First-principles data

## Ag<sub>5</sub>Li<sub>3</sub> (No. 123), biaxially strained by +0.5% in the (110) plane
GGA-PBEsol results
volume: 17 Å³ per atom

## ZrFeRh4 (F-43m)
r²SCAN results
volume: 16 Å³ per atom

## CrPt<sub>4</sub>Ni<sub>3</sub> (No. 139), -1.2% [001] uniaxial strain
DFT-LDA results
volume: 13 Å³ per atom

## MnFe<sub>2</sub>MgN (No. 123), biaxially strained by +1% in the (001) plane
r²SCAN results
remark: doubtful: it relaxed to a cell whose proportions differ from the given one's by over 8%
volume: 12 Å³ per atom

## selenium monosulfide (No. 1), biaxially strained by +3% in the (001) plane
rev-vdW-DF2 results
remark: doubtful: it relaxed to a cell whose proportions differ from the given one's by over 8%
volume: 25 Å³ per atom

## Pt3Pd7 (Amm2)
GGA-PBEsol results
volume: 15 Å³ per atom

## LuMn6Se8 (Fm-3m)
r²SCAN results
remark: not the ground state
volume: 31 Å³ per atom

## Cr3NbV2N6 (P3m1)
PET-OMat-S (machine-learned potential) results
volume: 9 Å³ per atom

## Ag2SnS2Te (Imm2)
PBEsol+D3(BJ)-ATM results
volume: 25 Å³ per atom

## SrHg<sub>2</sub>Ga<sub>2</sub> (No. 129), biaxially strained by -1% in the (110) plane
PET-OMat-S (machine-learned potential) results
volume: 25 Å³ per atom

## Mn2TiS4 (Cm), -1.6% biaxial strain in the (001) plane
r²SCAN results
volume: 18 Å³ per atom

## RbCuAlF6 (P312)
MS-B86bl results
volume: 17 Å³ per atom

## Ru<sub>2</sub>B<sub>3</sub> (No. 194), under 10 GPa pressure
PET-MAD-S 1.6 (machine-learned potential) results
volume: 9 Å³ per atom
measured: Ru2B3 (P63/mmc) at ambient pressure: volume = 9.36 Å³/atom (diffraction)

## ThFe<sub>2</sub>Si<sub>2</sub> (No. 139), -2.4% [100] uniaxial strain
r²SCAN results
volume: 15 Å³ per atom

## InNi<sub>4</sub>Ga<sub>3</sub> (No. 166)
GGA-PBEsol results
volume: 13 Å³ per atom

## cubic perovskite LaCuO<sub>3</sub>, under 16 GPa pressure
PET-OMat-S (machine-learned potential) results
volume: 11 Å³ per atom
measured: LaCuO3 (P4/mmm) at ambient pressure: volume = 11.59 Å³/atom (diffraction)